Simulation summary

Bi<sub>2</sub>Pd<sub>9</sub>Pt (P4/mmm), neutral Pd vacancy (site 3 of 4), 24-atom simulation cell by r2SCAN meta-GGA → mean radial displacement of the defect's first coordination shell (positive outward) -0.027 angstrom, displacement d<sub>max</sub> of the most displaced host atom 0.056 angstrom
CdPb<sub>2</sub>Te<sub>3</sub>(11-20) surface (P-3m1), film thickness 11.1 Å by optB88-vdW → electron affinity 4.13 eV
Mg<sub>2</sub>SrF<sub>6</sub>(11-20) surface (P-31m), film thickness 5.2 Å by r2SCAN meta-GGA → ionization potential (IP) 8.84 eV
MgS2 (R-3m), (11-20) surface, 9.8 Å film by HSE06@PBE → calculated minimum direct band gap 2.278 eV
ScGdO<sub>3</sub>(001) surface (P2<sub>1</sub>/m), film thickness 12.0 Å by DFT (PBEsol) → net magnetization 1.40 μB per atom
Al<sub>4</sub>Ga<sub>3</sub>InN<sub>6</sub>P<sub>2</sub> (Cm) by r2SCAN meta-GGA → formation energy -0.72 eV atom⁻¹
Sn<sub>8</sub>AgAu<sub>4</sub>Pd<sub>3</sub> (P-3m1), neutral Ag-on-Au antisite (next to 2 Pd and 6 Sn), 48-atom simulation cell by DFT (PBEsol) → mean density of states in a window of roughly ±0.4 eV centred on E<sub>F</sub> 0.368 states/eV per atom
InGaTeS (Ima2) by r2SCAN meta-GGA → formation energy -0.48 eV atom⁻¹
GaLiO<sub>2</sub> (I-42d) by DFT (PBEsol) → volume per atom 10.8 Å³/atom [measured: GaLiO2 (Pna21): volume = 10.75 Å³/atom (diffraction)]
LaSb<sub>2</sub> (P4/nmm) by DFT (PBEsol) → volume per atom 29.2 Å³/atom
Bi<sub>2</sub>MgSr<sub>2</sub>(110) surface (Cmc2<sub>1</sub>), film thickness 14.1 Å by HISS → electron affinity 2.35 eV
GdPt2Si2 (P4/nmm), (100) surface, 6.3 Å film by DFT (PBEsol) → specific surface energy 1.58 J/m^2